DFT results

Calculations on w-BN (sheared by +3.38% between the [1-100] and [11-20] axes) with DFT-PBEsol yield an average nearest-neighbor distance of 1.546 Å, a shortest N nearest-neighbour distance of 1.546 Å and a maximum first-shell bond length around nitrogen of 1.575 Å.
Calculations on trigonal S1 Se1 Zn2 (space group P3m1) (+3% uniaxial deformation along [11-20]) with DFT-PBE yield a cell volume per atom of 22.1 Å^3/atom.
Calculations on a free-standing 2D crystal of Mo1 S2 Se1 Te1 W1 (uniaxially strained by -0.8% along a shortest lattice vector) with DFT-PBE yield a computed band-gap energy of 1.44 eV.
With DFT (LDA), we obtain for trigonal Nb2 S1 Se2 Te1 (space group P3m1) (P3m1 ordering, 19% unlike pairs) a density of electronic states g(E) within roughly 0.4 eV on either side of the Fermi level of 0.782 states/eV per atom.
In the lab, NiSe (P63/mmc) shows a volume of 15.51 Å³/atom (diffraction). With DFT (r2SCAN), we obtain for hexagonal NiSe (space group P6₃/mmc) a cell volume per atom of 15.2 Å^3/atom.
Calculations on AuBr (space group P42/ncm) (+2% uniaxial strain along [100], other dimensions held) with PBE+D3(BJ) yield a min. optical phonon freq. at Γ (imag. as negative) of 19.91 cm⁻¹, a relative permittivity εr (electronic contribution, averaged over directions) of 6.038 and a polarization-averaged long-wavelength refractive index of 2.457.
Calculations on ZrHfO4 (space group P-4m2) (+1% biaxial strain in the (001) plane) with DFT-PBE yield a cell length a of 3.641 Å, a c-axis lattice parameter of 5.234 Å, a theoretical density of 7.984 g/cm3, an average nearest-neighbor distance of 2.081 Å, a shortest Hf nearest-neighbour distance of 2.076 Å and a maximum first-shell bond length around hafnium of 2.076 Å.
Calculations on trigonal Cd3 Co2 Mg1 O6 (space group P31m) with DFT-PBEsol (remark: not the ground state) yield an E_form of -1.07 eV per atom.
With hybrid DFT (HSE06), we obtain for Ba2SnTiO6 (space group Pmm2) a computed Eg^dir of 3.676 eV.
In experiments on AuO2F6 (P-1), a = 4.935, b = 4.98, c = 5.013 Å (single crystal, 151 K, single-crystal X-ray diffraction, on the paper's own axes). With r2SCAN+D3(BJ), we obtain for AuO2F6 (space group P-1) a cell length a of 4.722 Å, a cell parameter along the b axis of 4.962 Å, a c-axis lattice parameter of 5.072 Å, a theoretical density of 5.055 g/cm3, an average nearest-neighbor distance of 1.751 Å and a shortest F nearest-neighbour distance of 1.917 Å.
With DFT-PBEsol, we obtain for tetragonal Nb2 O6 Pb1 Sn1 (space group P4/mmm) a cell length a of 4.031 Å, a c-axis lattice parameter of 8.050 Å, a theoretical density of 7.714 g/cm3, an average nearest-neighbor distance of 2.179 Å, a shortest Sn nearest-neighbour distance of 2.845 Å and a maximum first-shell bond length around tin of 2.851 Å.
With GFN1-xTB (tight binding), we obtain for GeSi2 (space group P-3m1) (+2% biaxial strain in the (0001) plane, other dimensions held) a min. optical phonon freq. at Γ (imag. as negative) of 63.35 cm⁻¹.
Calculations on ScGe2TaO6 (space group Pmm2) with DFT-PBEsol yield a cell volume per atom of 13.1 Å^3/atom.
With DFT-PBEsol, we obtain for trigonal Mg3 Se1 Te2 (space group P3m1) ((0001)-plane biaxial strain: -1%) a min. optical phonon freq. at Γ (imag. as negative) of 30.74 cm⁻¹, a relative permittivity εr (electronic contribution, averaged over directions) of 5.399 and a polarization-averaged long-wavelength refractive index of 2.324.
Calculations on B2 FeAl ((110)-plane biaxial strain: +1%) with MACE-MPA-0 (machine-learned potential) yield a strain energy of 2.254 meV atom⁻¹ and a mean in-plane normal stress in the tension-positive convention of 2.980 GPa.
With PBE+D3(BJ), we obtain for orthorhombic Mo1 Se4 W1 (space group Pmma) ((001)-plane biaxial strain: -0.5%) a strain energy of 0.428 meV atom⁻¹ and a mean in-plane normal stress in the tension-positive convention of -0.705 GPa.
Calculations on orthorhombic Co1 Cu1 Sn8 (space group C222) with DFT-PBEsol yield an E_form of -0.07 eV per atom.
Calculations on TaNbW2 (space group C2/m) with DFT (r2SCAN) (remark: doubtful: it includes the strain energy of another functional's geometry) yield an E_form of -0.03 eV per atom.
Calculations on tetragonal Fe1 Nb1 O6 Sr2 (space group P4/mmm) ((110)-plane biaxial strain: +3%) with DFT (r2SCAN) yield a cell volume per atom of 13.2 Å^3/atom.
With DFT-PBEsol, we obtain for PbTiN2 (space group R-3m) (at 15 GPa) a density of electronic states g(E) within roughly 0.2 eV on either side of the Fermi level of 0.138 states/eV per atom.
With DFT (LDA), we obtain for cubic CsPbBr₃ (space group Pm-3m) (+3% uniaxial deformation along [110]) (remark: doubtful: the result may have an error that comes from the set-up or the analysis) an electron effective mass m* of 0.22 m_0.
With HSE03, we obtain for monoclinic In1 O7 Sc1 Si2 (space group C2) a computed Eg^dir of 4.961 eV.
Calculations on Mn2ZrTiO6 (space group R3) with LDA+U (remark: not the ground state) yield a maximum site-projected spin moment of 4.575 Bohr magnetons.
With DFT-PBEsol, we obtain for orthorhombic Hf1 N4 V1 Zr2 (space group Pmm2) (FM) a density of electronic states g(E) within roughly 0.4 eV on either side of the Fermi level of 0.459 states/eV per atom, a spin polarization near EF of 20.82 % and a maximum site-projected spin moment of 1.206 Bohr magnetons.
With SevenNet-0 (machine-learned potential), we obtain for B2 TiRh (space group Pm-3m) (remark: doubtful: the cell is unstable against strain in DFT) an elastic modulus C11 of 178.3 GPa, an elastic modulus C12 of 186.2 GPa and an elastic modulus C44 of 37.30 GPa.
With DFT-PBEsol, we obtain for monoclinic Co1 Ni4 Ru3 (space group P2/m) (sheared by +3.38% between the [001] and [010] axes) a computed band-gap energy of 0.00 eV.
Calculations on tetragonal Al1 La2 O6 Ru1 (space group P4/mmm) with rev-vdW-DF2 yield a density of electronic states g(E) within roughly 0.2 eV on either side of the Fermi level of 0.343 states/eV per atom, a spin polarization near EF of -10.69 % and a maximum site-projected spin moment of 0.287 Bohr magnetons.
With r2SCAN+D3(BJ), we obtain for orthorhombic Al4 B4 N7 Sb1 (space group Pmm2) a cell volume per atom of 13.0 Å^3/atom.
With Stillinger-Weber (force field), we obtain for trigonal Hg3 S2 Se1 (space group P31m) a cell volume per atom of 26.1 Å^3/atom.
With DFT-PBEsol, we obtain for rhombohedral Bi1 Cd1 Sb1 Sn1 (space group R3m) ((0001)-plane biaxial strain: -0.75%) a cell volume per atom of 35.3 Å^3/atom.
Calculations on cubic CaTiO₃ (initial space group: Pm-3m) with DFT-PBEsol (remark: doubtful: it includes the strain energy of another functional's geometry) yield a ΔE (vs. Cmcm phase) of 58.50 meV atom⁻¹.
With LAK, we obtain for hexagonal Au1 Bi1 Cu3 In1 (space group P-6m2) (remark: doubtful: it includes the strain energy of another functional's geometry) an E_form of 0.28 eV per atom.